Simulation summary

| compound | space group | case | theory | remark | result | measured |
|---|---|---|---|---|---|---|
| ordered Ga<sub>0.5</sub>Al<sub>0.5</sub>P | P3m1 | - | PBEsol+D3 | - | atomic volume 20.3 Å3/atom | - |
| Ru4Al3Si | Im-3m | - | PET-OMAD-S (machine-learned potential) | - | atomic volume 12.8 Å3/atom | - |
| Al<sub>2</sub>PtIr | P4/mmm | - | PET-OMat-S (machine-learned potential) | - | formation energy -0.94 eV per atom | - |
| aluminum | - | +1.5% biaxial strain in the (001) plane | EAM (force field) | - | atomic volume 16.8 Å3/atom | unstrained Al (Fm-3m): volume = 16.60 Å³/atom (diffraction) |
| Na | Im-3m | +1% biaxial strain in the (110) plane | vdW-DF2 | - | DOS near E<sub>F</sub> (about ±0.2 eV) 0.424 states/eV per atom; mean Fermi speed 11.50 10⁵ m/s; unscreened plasma energy averaged over polarisation directions 6.248 eV; orientationally averaged ρλ figure of merit 13.86 10⁻¹⁶ Ω m²; strain-induced change in total energy 0.179 meV atom⁻¹; avg. in-plane stress (+ = tension) 0.115 GPa | unstrained Na (Im-3m): plasma energy = 5.7 eV (Drude fit to optical data) |
| A15 V3Pt | Pm-3n | - | LAK | - | computed VBM–CBM gap 0.00 eV | band gap = 0 eV (A15, a metal, no gap) |
| Li | Im-3m | - | PBEsol | - | B<sub>0</sub> 14 GPa | bulk modulus = 11.6 GPa (isothermal) |
| HfTaC2 | P4/nmm | - | PBEsol | - | lowest zone-centre optic mode frequency (negative when imaginary) 112.3 cm^-1; phonon-limited in-plane resistivity ρ<sub>ab</sub> at room temperature 21.89 μΩ-cm; ρ<sub>ph</sub>(300 K) along c 23.49 μΩ-cm; electron-phonon mass enhancement parameter λ 0.557; mean free path of electrons at room temperature 6.236 nm | - |
| rocksalt barium sulphide | Fm-3m | -0.5% biaxial strain in the (001) plane | r²SCAN | - | harmonic average of the effective mass of holes over crystal directions 0.622 m₀; strain-induced change in total energy 0.673 meV atom⁻¹; avg. in-plane stress (+ = tension) -0.559 GPa | - |
| 2H-silicon carbide | P6<sub>3</sub>mc | +1% biaxial strain in the (10-10) plane | GFN1-xTB (tight binding) | - | atomic volume 11.5 Å3/atom | unstrained SiC (P63mc): volume = 10.34 Å³/atom (diffraction) |
| cubic SrF2 | Fm-3m | at 5 GPa | PBEsol | - | lowest zone-centre optic mode frequency (negative when imaginary) 248.4 cm^-1; lattice thermal conductivity (κ<sub>xx</sub> + κ<sub>yy</sub> + κ<sub>zz</sub>)/3 at room temperature 15.72 W/(m K); isotopically pure lattice thermal conductivity κ<sub>pure</sub> at room temperature, averaged over x, y and z 15.76 W/(m K) | SrF2 (cubic, Fm-3m) at ambient pressure: thermal conductivity = 8.3 W/(m K) (single crystal, 300 K) |
| MoWTaAs<sub>3</sub> | P3m1 | - | optB86b-vdW | - | computed VBM–CBM gap 0.00 eV | - |
| NbTaCN | P3m1 | - | PW91 | - | computed VBM–CBM gap 0.00 eV | - |
| sodium yttrium sulfide | R-3m | - | GW (G0W0@PBE) | - | computed minimum direct band gap 4.549 eV | - |
| ordered Hf<sub>0.25</sub>Zr<sub>0.75</sub>N | I4/mmm | - | PBE | - | atomic volume 12.0 Å3/atom | - |
| ordered Ta<sub>0.5</sub>Nb<sub>0.5</sub>P | P-6m2 | - | PBEsol | doubtful | phonon-limited in-plane resistivity ρ<sub>ab</sub> at room temperature 27.08 μΩ-cm; ρ<sub>ph</sub>(300 K) along c 12.47 μΩ-cm; electron-phonon mass enhancement parameter λ 0.080; mean free path of electrons at room temperature 25.76 nm | - |